Computed values

- HfZn₂GeO₆ (space group R3): HSE06@PBE calculated Eg^dir 4.634 eV
- AuBr (space group P4₂/ncm), uniaxial [100] strain of +2%, laterally clamped: LDA calculated Eg^dir 1.395 eV
- GaB₃N₃As (space group Pmm2): HSE06@PBE calculated Eg^dir 1.798 eV
- InS (space group C2/m): LDA calculated Eg^dir 1.295 eV [experiment: InS (orthorhombic, Pnnm): smallest direct gap = 2.58 eV (single crystal, 10 K, optical absorption)]
- ReSc₂O₅ (space group P4/n): GGA-PBEsol calculated Eg^dir 0.627 eV
- Sb2Te3, sheet, -2% biaxial strain in its plane: PBE+D4 calculated Eg^dir 0.981 eV
- NbN (space group I41md): HSEsol calculated Eg^dir 1.145 eV
- CuPt-ordered GaP₀.₅As₀.₅: GW (G0W0@PBE) calculated Eg^dir 1.552 eV [experiment: GaP0.5As0.5 (alloy, F-43m): smallest direct gap = 2.04 eV (polycrystal, 1e+17 carriers per cm³, 300 K, electroreflectance)]
- SrPbHfTiO6 (space group Pmm2), -3.6% uniaxial strain along [100]: B3LYP calculated Eg^dir 4.661 eV
- ordered Ge₀.₅Si₀.₅O₂ (space group C222₁), +2.4% shear, axes [010] and [100]: HSE06@PBE calculated Eg^dir 5.943 eV
- AgCs₂SbCl₆ double perovskite, +3% (001) biaxial strain, out-of-plane dimension fixed: PBE+D3(BJ) calculated Eg^dir 2.341 eV
- TiSiO₄ (space group Cmmm), -1% uniaxial strain parallel to [001]: PBE0 calculated Eg^dir 3.357 eV
- Sn2GeSiO8 (space group P2): r²SCAN+rVV10 calculated Eg^dir 2.978 eV
- LiAgS (space group Cmcm), (010) biaxial strain, ε = -2%: HSE06@PBE calculated Eg^dir 2.338 eV
- gamma-Li₃PO₄: HSE06@PBE calculated Eg^dir 7.761 eV [experiment: optical gap = 8.16 eV (single crystal, 293 K, optical absorption edge at K = 100 cm-1)]
- KSrH3 (space group Pm-3m): HSE06@PBE calculated Eg^dir 2.742 eV